Simulation summary

When C10H7F2N3O (space group P-1) (0.5 GPa) is calculated with r²SCAN+D3(BJ), the cell volume per atom is 9.6 Å^3/atom. When C10H7F2N3O (P-1) at ambient pressure is measured, the volume is 10.66 Å³/atom (294 K, diffraction). We ran EAM (force field) on intermetallic Ti4Ag3 (space group I4/mmm) and found that its cell volume per atom is 17.8 Å^3/atom. We ran r²SCAN on In5SnSb2AsTe (space group P1) and found that its cell volume per atom is 34.3 Å^3/atom. When NdMnOTe2 (space group C2/m) is calculated with PET-OMat-S (machine-learned potential), the cell volume per atom is 23.0 Å^3/atom. We ran GGA-PBEsol on the bismuth indium iron oxide BiIn2FeO6 (space group R3) (remark: not the ground state) and found that its cell volume per atom is 12.9 Å^3/atom. We ran rVV10 on CTe2 (space group Pnma) and found that its cell volume per atom is 33.5 Å^3/atom. We ran r²SCAN on the zirconium nickel silicide Zr2Ni3Si4 (space group P-3m1) and found that its cell volume per atom is 15.4 Å^3/atom. When the zirconium rhenium aluminum silicide Zr3ReAl3Si2 (space group P-62m) (uniaxial strain ∥ [0001]: +3%) is calculated with HSE, the cell volume per atom is 17.4 Å^3/atom.